Simulation summary

SevenNet-0 (machine-learned potential) gives monoclinic InGa5N6 [#8] ((001)-plane biaxial strain: -0.5%) a mean atomic volume of 12.3 Å³ per atom. GFN1-xTB (tight binding) gives InGaAlP3 [Imm2] (-2% biaxial strain in the (001) plane) a mean atomic volume of 22.7 Å³ per atom. PET-OMAD-S (machine-learned potential) predicts that hcp Fe [#194] (-1.5% [11-20] uniaxial strain) has an E(ε) − E(0) of 3.486 meV atom⁻¹ and a uniaxial stress σ (positive in tension) of -7.648 GPa. Measurements on TiSi (Pnma) at ambient pressure find a band gap of 0 eV (metallic, no gap). WC gives TiSi [Cmmm] (at 5 GPa) a calculated band gap E_g of 0.00 eV. As measured, K2PtC2 (P-3m1) has a = 5.123 Å (298 K, neutron powder diffraction). DFT (PBEsol) gives K2PtC2 [P-3m1] an a-axis length of 5.110 Å, a lattice constant c of 5.183 Å, a D_calc of 4.213 g/cm^3 and a mean nearest-neighbour (NN) spacing of 2.100 Å. In experiments on unstrained GaAs (F-43m), the volume is 22.59 Å³/atom (diffraction). MACE-MPA-0 (machine-learned potential) gives zinc-blende GaAs ((001)-plane biaxial strain: -3%) a mean atomic volume of 23.0 Å³ per atom. PET-OMAD-S+D3(BJ) (machine-learned potential) gives rhombohedral ordered Sn0.2Si0.8C [#160] a mean atomic volume of 11.2 Å³ per atom. DFT (PBE) gives cubic Y3AlN4 [#215] a calculated band gap E_g of 0.70 eV. DFT (PBE) gives rhombohedral Pb2ZrSnO6 [#160] a total energy with respect to the P4/mmm structure of -45.97 meV atom⁻¹. SCAN gives tetragonal Ba2SnZrO6 [#123] (remark: doubtful: it includes the strain energy of another functional's geometry) a heat of formation of -3.10 eV/atom. r²SCAN+D3(BJ) gives PbSn [P4/mmm] (remark: doubtful) a density of states N(E) averaged over approximately E_F ± 0.2 eV of 0.552 states/eV per atom and a Fermi velocity averaged over the Fermi surface of 12.56 10⁵ m/s. SCAN predicts that monoclinic ordered GeSe0.75Te0.25 [#6] has a calculated band gap E_g of 0.70 eV.